Al3 As2 In3 Sb4 (P3m1, No. 156) was studied in r2SCAN (remark: without LO-TO splitting), where its highest-frequency Γ mode without LO–TO splitting equals 351 cm^-1.
Ba1 K1 O6 Ti2 (Pmm2, No. 25) was studied in PBEsol (remark: without LO-TO splitting), where its highest-frequency Γ mode without LO–TO splitting equals 613 cm^-1.
Within r2SCAN, Ni3 Si3 Ti2 Zr1 (P3m1, No. 156) (-1.5% biaxial strain in the (0001) plane) (remark: without LO-TO splitting) is found to have a highest-frequency Γ mode without LO–TO splitting of 359 cm^-1.
Within PBEsol, Bi1 F4 K1 (P4/mmm, No. 123) (remark: without LO-TO splitting) is found to have a highest-frequency Γ mode without LO–TO splitting of 364 cm^-1.
Al2 In1 N4 Sc1 (C2/m, No. 12) (+0.8% biaxial strain in the (100) plane) was studied in r2SCAN (remark: without LO-TO splitting), where its highest-frequency Γ mode without LO–TO splitting equals 664 cm^-1.
Within PBEsol, Al1 Mo1 (P4/mmm, No. 123) (remark: without LO-TO splitting) is found to have a highest-frequency Γ mode without LO–TO splitting of 338 cm^-1.
Pd3 S3 Se2 Te1 (Cm, No. 8) (on the lattice of Pt3TeS3Se2) was studied in r²SCAN+D3(BJ) (remark: without LO-TO splitting), where its highest-frequency Γ mode without LO–TO splitting equals 283 cm^-1.
Within PET-MAD-S 1.6 (machine-learned potential), Ge1 Si1 (P6_3mc, No. 186) (+0.5% biaxial strain in the (10-10) plane) (remark: without LO-TO splitting) is found to have a highest-frequency Γ mode without LO–TO splitting of 408 cm^-1. Experimentally, Si0.5Ge0.5 (diamond-type random alloy, Fd-3m) has a highest zone-centre phonon of 490 cm⁻¹ (film, 300 K, Raman scattering).